DFT results

Within GGA-PBEsol, Ge4TeSe3 (R3m) is found to have a volume of 23.3 Å³ per atom. AgBi3S6 (P-1) (-1.6% uniaxial strain parallel to [010]) was studied in PET-OMat-S (machine-learned potential), where its volume equals 25.3 Å³ per atom. When PbHfO3 (Pbam) is measured, the volume is 14.10 Å³/atom (100 K, diffraction). Within mBEEF, PbHfO3 (P21/m) is found to have a volume of 15.1 Å³ per atom. Within GGA-PBEsol, AgMgSn (I4mm) is found to have a volume of 20.7 Å³ per atom. Within r²SCAN, Ni2SnSb (P-6m2) is found to have a volume of 17.0 Å³ per atom. Measurements on HfO2 (P21/c) find a volume of 11.53 Å³/atom (diffraction). Within rVV10, HfO2 (P-3m1) is found to have a volume of 14.1 Å³ per atom. Within GGA-PBEsol, Ti4IrRh (P4/mmm) is found to have a volume of 14.9 Å³ per atom. Zr3Ti3Mn2CoPd3 (Cmm2) was studied in r²SCAN, where its volume equals 15.6 Å³ per atom.